Calculated properties

formula; symmetry; system; method; mean atomic volume [Å3/atom]; expt.
Ta-Mo compound Ta2Mo3; R-3m; -; optB88-vdW; 17; -
ordered In0.5Al0.5N; R-3m; -; r2SCAN; 10; -
zinc blende GaP; -; 4 GPa; MS2; 20; GaP (F-43m) at ambient pressure: volume 20.24 Å³/atom (diffraction)
sodium yttrium sulfide NaYS2; R-3m; 0.5 GPa; LDA; 21; NaYS2 (R-3m) at ambient pressure: volume 22.49 Å³/atom (302 K, diffraction)
zinc blende InP; F-43m; -; PBEsol; 25; volume 25.27 Å³/atom (diffraction)
TiPtSi; Pnma; -; LDA; 14; -
fluorite-type Al2Pt; -; 4.5 GPa; LDA; 16; Al2Pt (Fm-3m) at ambient pressure: volume 17.20 Å³/atom (diffraction)
rock salt CaTe; Fm-3m; -; rev-vdW-DF2; 32; volume 31.93 Å³/atom (diffraction)